DFT results

Compound & Symmetry & Case & Method & Remark & Result & experimental value \\
\hline
Ag₂Na₂Cl₃Br & Pmm2 & under biaxial strain of +2.4% in the (001) plane & DFT-PBE & - & average volume per atom 24 Å^3/atom & - \\
Bi2Sb2Se3Te3 & R3m & -1% biaxial strain in the (0001) plane & PBE+D3(BJ) & - & length of lattice vector a 4.164 Å; c 58.93 Å; density ρ 7.213 g cm⁻³; mean nearest-neighbour distance 2.973 Å; shortest Bi–X distance (X in the first shell) 2.875 Å; longest Bi–neighbour distance in the first coordination sphere 3.052 Å & - \\
TiSi₅N₈ & I4̄ & - & MACE-MPA-0 (machine-learned potential) & without LO-TO splitting & highest Γ-point phonon frequency 827 1/cm & - \\
LaYAu2Bi4 & P4mm & +2% uniaxial strain along [100] & revPBE & - & mean density of states in a window of roughly ±0.2 eV centred on EF 0.401 states/eV per atom & - \\
Nb2S3Se & P3m1 & at 1.5 GPa & r2SCAN+rVV10 & - & mean density of states in a window of roughly ±0.2 eV centred on EF 0.856 states/eV per atom & - \\
PbMg₂SeTe₂ & Cm & - & DFT-PBEsol & - & ΔHf -0.7 eV per atom & - \\
Nb4VN5 & I4/m & - & DFT (LDA) & - & mean density of states in a window of roughly ±0.2 eV centred on EF 0.551 states/eV per atom; spin polarization near EF 28.29 %; maximum local spin moment 1.085 μ_B & - \\
TaSi7C8 & P3m1 & - & DFT-PBE & - & average volume per atom 11 Å^3/atom & - \\
NaCl-type barium monoselenide & - & - & DFT-PBEsol & - & average volume per atom 35 Å^3/atom & volume 35.94 Å³/atom (diffraction) \\
cubic antiperovskite Ca₃GeO & - & - & MACE-MPA-0 (machine-learned potential) & - & K0 61 GPa & - \\
KScHf₂O₆ & Amm2 & - & hybrid DFT (HSE06) & - & calculated Eg^dir 5.506 eV & - \\
MoV3O8 & C2/m & +0.75% biaxial strain in the (001) plane & DFT-PBEsol & - & magnetic moment per atom 0.3 μB/atom & - \\